Ti3MoWAl [I4/mmm]
functional: DFT-PBEsol
density of states within about 0.4 eV of the Fermi energy: 1.003 states/eV per atom

CrNb2CN2 [Immm]
functional: DFT-r2SCAN
density of states within about 0.4 eV of the Fermi energy: 0.401 states/eV per atom
largest atomic spin magnetic moment: 2.462 Bohr magnetons

Pb6Se5 [C2/m]
functional: DFT-r2SCAN
density of states within about 0.4 eV of the Fermi energy: 0.175 states/eV per atom
highest zone-center phonon frequency of the computed cell: 142.6 1/cm

CoMn [Pm-3m]
functional: vdW-DF-cx
density of states within about 0.4 eV of the Fermi energy: 0.919 states/eV per atom
degree of spin polarisation around E_F: 74.28 %
largest atomic spin magnetic moment: 2.799 Bohr magnetons

NbVB8 [C2/m]
functional: DFT-r2SCAN
density of states within about 0.4 eV of the Fermi energy: 0.306 states/eV per atom
highest zone-center phonon frequency of the computed cell: 884.0 1/cm
mixing enthalpy with respect to Immm VB4 and Immm NbB4: 30.63 meV/atom

TaGaB [P2_1/m]
functional: DFT-PBEsol
remark: doubtful: it relaxed to a cell whose proportions differ from the given one's by over 8%
density of states within about 0.4 eV of the Fermi energy: 0.359 states/eV per atom
highest zone-center phonon frequency of the computed cell: 856.3 1/cm

Ga4Bi3Sb [P-43m]
functional: DFT-r2SCAN
density of states within about 0.4 eV of the Fermi energy: 0.065 states/eV per atom
modulus of rigidity (Hill average): 26.13 GPa
E_VRH: 65.70 GPa
highest zone-center phonon frequency of the computed cell: 199.1 1/cm
mixing enthalpy with respect to F-43m GaSb and F-43m GaBi: 5.006 meV/atom
Poisson's ratio (Hill): 0.257

Sc2Au3Cu [P4mm]
functional: DFT-r2SCAN
density of states within about 0.4 eV of the Fermi energy: 0.330 states/eV per atom
highest zone-center phonon frequency of the computed cell: 252.3 1/cm

Mo2CuAl9 [P312]
functional: AM05
density of states within about 0.4 eV of the Fermi energy: 0.480 states/eV per atom

B2 iron monoaluminide
functional: DFT (LDA)
density of states within about 0.4 eV of the Fermi energy: 1.243 states/eV per atom
degree of spin polarisation around E_F: -48.21 %
largest atomic spin magnetic moment: 0.662 Bohr magnetons
measured: ordered moment = 0 μB (for Fe)

HfZr3Nb2N6 [P-6m2]
functional: r2SCAN+SOC
density of states within about 0.4 eV of the Fermi energy: 0.340 states/eV per atom

ordered NiSn1.25Ge0.75 [P-43m], under uniaxial strain of +0.8% in the [001] direction
functional: HISS
remark: doubtful
density of states within about 0.4 eV of the Fermi energy: 0.243 states/eV per atom